Computed values

Compound	Space group	System	Method	Mean atomic volume [Å³/atom]	observed
Ni2BeSi	P21, no. 4	-	DFT-r2SCAN	10	-
Mg2NbN3	Cmc21, no. 36	-	DFT-r2SCAN	13	-
W4S9	Amm2, no. 38	non-spin-polarized	r2SCAN+rVV10	19	-
half-Heusler MnIrSb	F-43m, no. 216	-	DFT-r2SCAN	19	-
SrNiC	C2/m, no. 12	-	DFT-r2SCAN	18	-
FePd2Ge3	Pnma, no. 62	-	DFT-PBEsol	15	-
Ga(CO3)F	P21, no. 4	-	r2SCAN+rVV10	9	-
Re2RuZn2P3	Pm, no. 6	-	r2SCAN+rVV10	14	-
BiCuO3	R3c	-	r2SCAN+U	12	-
CsNiO2	I-42d, no. 122	-	r2SCAN+U	18	-
BaSe3	P-421m	-	DFT-r2SCAN	29	volume = 28.15 Å³/atom (diffraction)
Mn2CuGa	P4/mmm	-	DFT-r2SCAN	14	-